First-principles data

HfTi2TaN4 (No. 187) by DFT (r2SCAN) => volume 10.4 Å³/atom
ScTc (Pm-3m) by DFT (r2SCAN) => volume 16.9 Å³/atom
caesium aluminate (CsAlO2) (No. 227) by r²SCANh => volume 16.6 Å³/atom [lab value: volume = 16.60 Å³/atom (diffraction)]
Zr2Nb3C4O (R-3m) by DFT (PBEsol) => volume 11.5 Å³/atom
V2W2O11 (R-3m) by r²SCAN+U => volume 14.2 Å³/atom
Ca2Ru2O7 (Fd-3m) by DFT (r2SCAN) => volume 12.1 Å³/atom
ZnBeTe2 (No. 122) by DFT (r2SCAN) => volume 25.4 Å³/atom
Al2Si3C2 (No. 74) by DFT (r2SCAN) => volume 13.6 Å³/atom